## PrLuSe3 (Cmcm)
optB88-vdW results
lattice constant a: 4.043 Å
lattice constant b: 13.108 Å
lattice constant c: 9.983 Å
measured: a = 4.005, b = 12.996, c = 9.865 Å (single crystal, 193 K, single-crystal X-ray diffraction, on the paper's own axes)

## WNa₃O₄Cl (No. 129)
r2SCAN+D4 results
calculated least direct gap: 5.34 eV

## pyrite-type zinc disulfide
vdW-DF-cx results
volume: 17.2 Å³/atom

## wurtzite cadmium selenide
PBE+D3 results
lattice constant a: 4.322 Å
lattice constant c: 7.062 Å
measured: a = 6.05 Å

## PbTl₄Te₃ (No. 140)
GGA-PBE results
volume: 34.1 Å³/atom
measured: volume 31.96 Å³/atom (diffraction)

## C14 Laves phase Cr₂Ti
MS2 results
net magnetic moment: 0.00 μB/atom

## tongbaite (chrome carbide)
r2SCAN+D4 results
lattice constant a: 5.523 Å
lattice constant b: 2.789 Å
lattice constant c: 11.463 Å
measured: a = 5.553 Å (on the paper's own axes)

## LiNiPO4 (Pnma)
PBE0 results
lattice constant a: 10.049 Å
lattice constant b: 5.858 Å
lattice constant c: 4.675 Å
measured: a = 10.02 Å (olivine, orthorhombic Pnma, Pnma setting, on the paper's own axes)

## monoclinic MnCuO₂
rVV10 results
elastic constant C33: 349 GPa
elastic constant C44: 29.4 GPa
elastic constant C66: 37.8 GPa

## osmium dioxide (No. 136)
LDA results
formation energy: -1.27 eV/atom
measured: formation enthalpy -70.4 kcal/mol (298 K)

## wurtzite cadmium sulfide (No. 186)
GGA-PBE results
lattice constant a: 4.195 Å
lattice constant c: 6.826 Å
measured: a = 4.136, c = 6.713 Å (hexagonal)

## LaB6 (Pm-3m)
r²SCAN results
bulk modulus: 181 GPa
measured: bulk modulus 163.2 GPa (single crystal, 300 K, from measured elastic constants, sound velocity)

## hcp cadmium
optB88-vdW results
volume: 22.6 Å³/atom
measured: volume 21.59 Å³/atom (diffraction)

## CsB3O5 (P212121)
HSEsol results
volume: 13.4 Å³/atom
measured: volume 13.35 Å³/atom (diffraction)

## magnesium thiogallate (No. 15)
r2SCAN+rVV10 results
static dielectric constant: 9.3

## vanadyl molybdate (No. 85)
r2SCAN+D4 results
formation energy: -2.35 eV/atom

## CeIn3 (Pm-3m)
vdW-DF3-opt2 results
remark: in its own antiferromagnetic order
net magnetic moment: 0.00 μB/atom

## Nb₂Rb₃AsSe₁₁ (No. 9)
r2SCANh results
calculated band gap: 2.02 eV

## Co2Si (Pnma)
PBE0 results
volume: 10.9 Å³/atom
measured: volume 10.89 Å³/atom (diffraction)

## half-Heusler NiYSb
rVV10 results
volume: 21.9 Å³/atom
measured: volume 20.96 Å³/atom (diffraction)

## PtAs2 (Pa-3)
BLYP results
lattice constant a: 6.191 Å
measured: a = 5.94 Å (sperrylite, pyrite type, X-ray diffraction)

## α-Bi2O2(SeO3) (Aem2)
HSE06, corrected for spin-orbit coupling results
calculated least direct gap: 3.88 eV

## alpha-uranium disilicide
LAK results
remark: in its own antiferromagnetic order
net magnetic moment: 0.00 μB/atom

## PtSe2 (P-3m1)
r²SCAN results
cohesive energy: 4.04 eV per atom

## double perovskite lanthanum magnesium titanate
r2SCANh results
static dielectric constant: 30.5
measured: static permittivity 27 (polycrystal, microwave parallel-plate resonator)

## barium nickel tantalate (No. 164)
r2SCANh results
calculated band gap: 4.59 eV

## alpha-zinc molybdate
RPBE results
remark: it relaxed far from the starting structure
lattice constant a: 7.159 Å
lattice constant b: 8.644 Å
lattice constant c: 10.208 Å
cell angle α: 99.92 degrees
cell angle β: 105.58 degrees
cell angle γ: 102.48 degrees

## strontium zirconate (No. 62), with r2SCAN cell and atomic positions
QSGW results
calculated band gap: 7.14 eV

## hcp cobalt (No. 194)
vdW-DF2 results
elastic constant C33: 332 GPa
elastic constant C44: 76.0 GPa
elastic constant C66: 73.5 GPa
measured: C33 358 GPa (hexagonal, single crystal, 298 K, adiabatic), C44 75.5 GPa (hcp, single crystal), C66 71 GPa (hcp, 298 K)

## C15 ScIr2 (Fd-3m)
PBE+D3 results
formation energy: -0.73 eV/atom
measured: formation enthalpy -199 kJ/mol, or -0.687 eV per atom (by direct synthesis calorimetry)

## C14 Mn₂Sc (No. 194)
AM05 results
net magnetic moment: 0.00 μB/atom

## tetragonal thallium monoselenide, geometry optimized at the r²SCAN+rVV10 level
QSGW with the vertex results
calculated least direct gap: 1.46 eV
measured: smallest direct gap 1.05 eV (along c, polarised optical measurement)